Within LAK, Ta (Im-3m) is found to have a volume of 19.0 Å³ per atom. In experiments on it, the volume is 18.06 Å³/atom (diffraction).